Computed values

| compound | space group | system | functional | remark | result | experiment |
|---|---|---|---|---|---|---|
| WMoS₄ | Pm, monoclinic | - | r²SCAN | - | calculated smallest direct gap 1.752 eV | Mo0.5W0.5S2 (alloy, P63/mmc): smallest direct gap 1.86 eV (300 K, A exciton transition energy, exciton binding not added) |
| VPd3 | Pm-3m | - | MACE-MPA-0 (machine-learned potential) | - | longitudinal speed of sound in a polycrystal 5.416 km/s; transverse speed of sound in a polycrystal 3.009 km/s; elastic Debye temperature 404.9 K | VPd3 (I4/mmm): longitudinal speed of sound 5.137 km/s (polycrystal, ultrasonic), transverse speed of sound 2.66 km/s (by ultrasonic measurement, on a polycrystal) |
| Zr2AlC MAX phase | P63/mmc | +1% uniaxial strain along [0001], other dimensions held | r²SCAN | - | mean distance to the nearest neighbour 2.494 Å; shortest distance from Zr to its first shell of neighbours 2.299 Å; longest distance from Zr to its first shell of neighbours 2.299 Å | - |
| CoNiSSe | P6̄m2, hexagonal | - | PBE | - | density of states within about 0.4 eV of the Fermi level 0.864 states/eV per atom | - |
| Al₆PAs₃Sb₂ | P3m1, trigonal | 6 GPa | PBE | doubtful | mean electron effective mass 0.36 electron masses | - |
| PtPdGe2 | Pmc21 | +2% uniaxial strain along [001] | PBEsol | - | volume 16.1 Å³ per atom | - |
| Bi₃InN₄ | I4/mmm, tetragonal | - | PBE | - | density of states within about 0.2 eV of the Fermi level 0.090 states/eV per atom | - |
| CrFeSeTe | P3m1, trigonal | - | PBEsol | - | formation energy -0.02 eV per atom | - |
| Ag₆Cr₂O₈BrCl | P4mm, tetragonal | -3% axial strain in the [100] direction | vdW-DF-cx | - | calculated smallest direct gap 1.135 eV | - |
| HfZrO4 | P-4m2 | - | WC | - | calculated smallest direct gap 4.333 eV | - |
| Na₂MnCl₄ | Pbam, orthorhombic | - | PBE | - | net magnetic moment 0.71 μB per atom | - |
| Ge₃Si₃N₈ | Imm2, orthorhombic | +1% (001) biaxial strain | PBE | - | calculated smallest direct gap 2.075 eV | - |
| titanium orthosilicate (TiSiO₄) | P2, monoclinic | +1.5% shear deformation between [100] and [001] | WC | doubtful | hole mass (harmonic mean over directions) 2.157 m_e | - |
| HfTi₄N₅ | R3̄m, rhombohedral | +1% (0001) biaxial strain | PBE | - | calculated band gap 0.00 eV | - |
| Pb2ZrTiO6 | I4/m | +1.5% biaxial strain in the (001) plane | MACE-MPA-0 (machine-learned potential) | - | energy relative to the unstrained cell 4.702 meV/atom; mean in-plane stress, positive in tension 3.647 GPa | - |
| KNaI₂ | R3̄m, rhombohedral | - | PBEsol | - | calculated smallest direct gap 3.709 eV | - |
| Ge₂SnMgO₄ | P4mm, tetragonal | 1.5 GPa | GLLB-SC | - | calculated smallest direct gap 3.318 eV | - |
| 51R-SiC | R3m | - | r²SCAN | doubtful: it includes the strain energy of another functional's geometry | formation energy -0.36 eV per atom | SiC (phase not stated): formation enthalpy -65.3 kJ/mol (298 K) |
| GaAl₃P₂As₂ | Pm, monoclinic | - | GW (G₀W₀@PBE) | - | calculated band gap 2.08 eV | - |
| Ni5Cu3Al4 | P3m1 | at 20 GPa | PBE | - | density of states within about 0.4 eV of the Fermi level 0.444 states/eV per atom | - |
| 1T-tantalum disulfide | P3̄m1, trigonal | - | r2SCAN+rVV10 | without LO-TO splitting | highest zone-center phonon frequency 380 cm⁻¹ | TaS2 (2H, P63/mmc): highest zone-centre phonon 400 cm⁻¹ (Raman spectroscopy) |
| In3GaN4 | Pm | +3% uniaxial strain along [010], other dimensions held | GFN1-xTB (tight binding) | - | energy relative to the unstrained cell 5.547 meV/atom; uniaxial stress, positive in tension 3.591 GPa | - |
| Y₃Sc₂InN₆ | Pm, monoclinic | +1.8% shear deformation between [100] and [010] | PBE | - | hole mass (harmonic mean over directions) 0.440 m_e | - |
| Al3P2As | I-4m2 | - | r²SCAN | - | bulk modulus 86 GPa | - |